When NH₄Cl phase III is calculated with r2SCAN+D4, the shear modulus (isotropic average) is 15.1 GPa, the Young's modulus (isotropic average) is 38.3 GPa, the effective isotropic Poisson ratio is 0.269, the elastic stiffness constant C11 is 48.8 GPa, the elastic stiffness constant C12 is 17.1 GPa and the elastic stiffness constant C13 is 17.1 GPa.
We ran HSE06, corrected for spin-orbit coupling on stannite-type SnCdCu₂Se₄ and found that its enthalpy of formation is -0.50 eV/atom.
We ran OFR2 on löllingite-type RuAs₂ and found that its enthalpy of formation is -0.44 eV/atom.
When alpha-As₂Te₃ (space group C2/m) is calculated with optB86b-vdW, the elastic stiffness constant C33 is 48.2 GPa, the elastic stiffness constant C44 is 42.8 GPa and the elastic stiffness constant C66 is 15.5 GPa.
We ran DD-RSH-CAM on PbTl₄Te₃ (space group I4/mcm) (structure relaxed with r2SCAN+rVV10) and found that its calculated E_g (direct) is 0.19 eV. Experiment gives PbTl4Te3 (I4/mcm) a band gap of 0.19 eV (tetragonal, single crystal, ellipsometry / UV-vis diffuse reflectance).
When Al₂Co₃Si₃O₁₂ (space group Ia3̄d) is calculated with r2SCAN+D3 (remark: D3 may have made this false), the calculated E_g (direct) is 2.31 eV.
When BiSbTeSe₂ (space group R3m) (structure relaxed with r2SCAN+rVV10) is calculated with r²SCAN, the optical permittivity ε_opt is 21.1. Measurements on BiSbTeSe2 (alloy, R-3m) find an electronic permittivity of 35 (in the basal plane, infrared reflectance and interference fringes).
When bismuthinite (Bi2S3) (space group Pnma) is calculated with r2SCAN0, the elastic stiffness constant C33 is 54.2 GPa, the elastic stiffness constant C44 is 30.6 GPa and the elastic stiffness constant C66 is 4.0 GPa.
We ran HSE06+D3 on Gd3Ga5O12 (space group Ia-3d) and found that its spin magnetic moment of Gd is 6.89 μ_B.
When manganosite (MnO) is calculated with BEEF-vdW, with its ensemble's spread, the enthalpy of formation is -1.48 eV/atom. In the lab, it shows a formation enthalpy of -385.22 kJ/mol (manganosite, 298 K, calorimetry).
We ran revPBE+D3 on MgNb2O6 (space group Pbcn) and found that its optical permittivity ε_opt is 4.86.
We ran r2SCAN+rVV10 on hexagonal Pd₂Ge and found that its volume is 14.9 Å^3/atom.
When AlCaSiN₃ (space group Cc) is calculated with GGA-PBEsol, the volume is 11.7 Å^3/atom.
When BaMn2P2 (space group I4/mmm) is calculated with PBE+U (remark: in its own antiferromagnetic order), the total magnetic moment per atom is 0.00 Bohr magnetons per atom.
We ran BEEF-vdW on spinel Cr₂FeO₄ and found that its spin magnetic moment of Fe is 3.19 μ_B and its spin magnetic moment of Cr is 2.47 μ_B.
When alpha-VIr (space group Cmmm) is calculated with PBE+D3, the volume is 13.4 Å^3/atom. Experiment gives VIr (Cmmm) a volume of 13.67 Å³/atom (diffraction).